Formula; Symmetry; Case; Functional; Result; measured
C15 LaRu2; -; -; vdW-DF-cx; net spin moment 0.00 μB/atom; -
LiBaF3; Pm-3m; -; GGA-PBEsol; ε(0) 15.6; static permittivity 11.71 (cubic)
cristobalite-type boron orthophosphate; #82; -; r²SCAN+D4; average volume per atom 10.3 Å³/atom; volume 10.38 Å³/atom (diffraction)
Pb2VO2(SeO3)2Cl; P21; on the r2SCAN structure; HISS; calculated minimum direct band gap 3.06 eV; -